Computed values

At the GGA-PBEsol level, Ca3ZnO4 (P4/mmm) shows a volume of 13 Å³ per atom.
According to MACE-MPA-0 (machine-learned potential), Cu2InGaO4 (P-3m1) (+1.2% (0001) biaxial strain) has a volume of 13 Å³ per atom.
At the GGA-PBE level, InGaO3 (R32) shows a volume of 12 Å³ per atom. Experimentally, InGaO3 (P63/mmc) has a volume of 11.42 Å³/atom (diffraction).
According to GGA-PBEsol, wurtzite copper(I) chloride (P63mc) has a volume of 19 Å³ per atom. In the lab, it shows a volume of 21.25 Å³/atom (diffraction).